niobium boride NbB3 [R-3m] by hybrid DFT (HSE06) -> V/N 9.8 Å^3/atom
calcium silver phosphide CaAgP [P6_3/mmc] by DFT (r2SCAN) (remark: without LO-TO splitting) -> ω_max(Γ) 265 cm-1
ordered MoSi0.5Ge1.5 [C2] by DFT (PBEsol) -> near-Fermi-level density of states (DOS, window half-width ≈ 0.2 eV) 0.349 states/eV per atom, isotropic shear modulus μ (Hill approximation) 90.54 GPa, modulus of elasticity (Hill average) 233.2 GPa, direction-averaged Drude plasma frequency 2.551 eV, directionally averaged resistivity–mean free path product 28.98 10⁻¹⁶ Ω m², isotropic Poisson ratio (VRH) 0.288
zirconium titanium vanadium silicide ZrTiVSi6 [Cm] by PET-OMAD-S (machine-learned potential) (remark: doubtful: it relaxed to a cell whose proportions differ from the given one's by over 8%; without LO-TO splitting) -> ω_max(Γ) 352 cm-1
AlAsGa3N3 [Pm] by hybrid DFT (HSE06) -> V/N 13.7 Å^3/atom
As2O2Se [I4/mmm] by BEEF-vdW -> near-Fermi-level density of states (DOS, window half-width ≈ 0.2 eV) 0.068 states/eV per atom
PtAuAg2 [P-6m2] by DFT (PBEsol) -> elastic constant C13 120.2 GPa, elastic constant C33 256.1 GPa, elastic constant C44 32.47 GPa, direction-averaged Drude plasma frequency 7.220 eV, free-carrier plasma energy in the ab plane 7.713 eV, directionally averaged resistivity–mean free path product 9.336 10⁻¹⁶ Ω m²
intermetallic V2FeW [P4/mmm] by HISS -> calculated VBM–CBM gap 0.00 eV
intermetallic V5RhGa2 [P-4m2] by HISS -> calculated VBM–CBM gap 0.00 eV
AsClTe [P6_3mc], -1.2% [1-100] uniaxial strain by DD-RSH-CAM -> calculated VBM–CBM gap 1.82 eV
ordered Cs0.5Rb0.5AlS2 [C2] by r²SCAN+D4 -> electron band mass 0.35 m₀
intermetallic RuAl2 [I4/mmm], -2.25% [110] uniaxial strain by DFT-LDA -> E_strained − E_unstrained 7.028 meV per atom, uniaxial stress (tension positive) -7.422 GPa
rutile stannic oxide by DFT (PBEsol) -> V/N 12.2 Å^3/atom; vs expt.: volume 11.91 Å³/atom (diffraction)
ordered Sr0.25Ba0.75S [Cmmm] by M06 -> calculated smallest valence-to-conduction band gap at the same k-point 3.915 eV
Sr2H3Br [P-3m1] by SOGGA -> bulk modulus 39 GPa
magnesium hafnium oxide Mg2HfO4 [Imma] by DFT (r2SCAN) -> min. optical phonon freq. at Γ (imag. as negative) 80.65 cm-1, directionally averaged lattice thermal conductivity κL at 300 K 15.93 W m-1 K-1, directionally averaged lattice thermal conductivity at 300 K without isotope scattering 16.15 W m-1 K-1